Calculated properties

| Formula | Space group | Method | Volume [Å³/atom] | lab value |
|---|---|---|---|---|
| Fe2P-type palladium silicide | - | optB86b-vdW | 14.2 | volume 13.94 Å³/atom (diffraction) |
| Mn5Si3O12 | Ia-3d | GGA-PBEsol | 10.2 | volume 10.40 Å³/atom (diffraction) |
| cubic cadmium fluoride | - | HSE06+D3 | 13.0 | volume 13.03 Å³/atom (diffraction) |
| chlorargyrite (silver chloride) | - | vdW-DF3-opt2 | 20.9 | volume 21.33 Å³/atom (diffraction) |
| δ-AuSn | P63/mmc | PET-OMATPES (a learned potential that was trained on r2SCAN), at its own relaxed structure and not DFT's | 23.0 | volume 22.35 Å³/atom (diffraction) |
| Zn2MoO4(TeO3) | P21 | r2SCANh | 14.1 | volume 14.14 Å³/atom (293 K, diffraction) |
| Ni-Nb-Al compound Ni2NbAl | Fm-3m | vdW-DF3-opt2 | 13.2 | - |
| diiron arsenide | P4/nmm | PBE0 | 14.3 | volume 13.10 Å³/atom (diffraction) |